crystal, symmetry, case, theory, remark, highest zone-center phonon frequency [cm-1], experiment
rock-salt CaTe, -, at 8 GPa, DFT-PBEsol, without LO-TO splitting, 215, -
TiSiC₂, R3m, "+2% biaxial strain in the (0001) plane, other dimensions held", DFT-PBEsol, without LO-TO splitting, 720, -
TiRhAl₂, P4/mmm, -, MACE-MPA-0 (machine-learned potential), without LO-TO splitting, 336, -
strontiofluorite (SrF₂), -, at 15 GPa, DFT-PBEsol, without LO-TO splitting, 359, "SrF2 (fluorite, Fm-3m) at ambient pressure: highest zone-centre phonon 383 cm⁻¹ (300 K)"
MoSi2-type Ti₂Pd, I4/mmm, -, MEAM (force field), doubtful: it relaxed to a cell whose proportions differ from the given one's by over 8%; without LO-TO splitting, 264, -
AsB₃N₄, P4̄3m, -, GFN1-xTB (tight binding), without LO-TO splitting, 1017, -
InGaO₃ II, -, -, PET-OMat-S (machine-learned potential), without LO-TO splitting, 627, -
beta-cristobalite SiO₂, I4̄2d, -, DFT-PBEsol, without LO-TO splitting, 1110, "SiO2 (rutile (stishovite), P42/mnm): highest zone-centre phonon 967 cm⁻¹ (Raman scattering)"
anatase TiO₂, I4₁/amd, -, DFT-PBEsol, without LO-TO splitting, 622, "highest zone-centre phonon 639 cm⁻¹ (anatase, powder, Raman)"
Ti₂WAl₅, P4/mmm, -, PET-OMAD-S (machine-learned potential), without LO-TO splitting, 339, -
NiGa₂, P3̄m1, -, MACE-MPA-0 (machine-learned potential), without LO-TO splitting, 205, -
InBNP, P3m1, -, DFT-PBEsol, without LO-TO splitting, 925, -
fluorite-type SrCl2, Fm-3m, -, DFT-PBEsol, without LO-TO splitting, 180, -
B2 YZn, Pm-3m, -1.5% uniaxial strain along [001], MACE-MPA-0 (machine-learned potential), without LO-TO splitting, 132, -
fluorite-type PtAl₂, Fm3̄m, -, MEAM (force field), without LO-TO splitting, 400, -
zinc-blende AlP, F-43m, -1% uniaxial strain along [111], DFT-PBEsol, without LO-TO splitting, 440, "unstrained AlP (zincblende, F-43m): zone-centre TO phonon 54.5 meV"
MgGeN₂, R3̄m, -, DFT-PBEsol, without LO-TO splitting, 670, -
HfZr₂TiN₄, P4/mmm, -, DFT-r2SCAN, without LO-TO splitting, 546, -
CdTe, -, +1% biaxial strain in the (001) plane, DFT (LDA), without LO-TO splitting, 147, unstrained CdTe (F-43m): highest zone-centre phonon 141 cm⁻¹ (Raman scattering)
ordered AlP₀.₂₅As₀.₇₅, I4̄2m, -, DFT-PBEsol, without LO-TO splitting, 403, -
CdGeN2, R-3m, -, PET-MAD-S 1.6 (machine-learned potential), without LO-TO splitting, 640, -
Ti3W3Al2, R32, -, EAM (force field), without LO-TO splitting, 361, -
LiZnSb, P4/nmm, -, DFT-PBEsol, without LO-TO splitting, 258, -
HfSnTe₄, I4̄, -, PET-OMAD-S (machine-learned potential), without LO-TO splitting, 193, -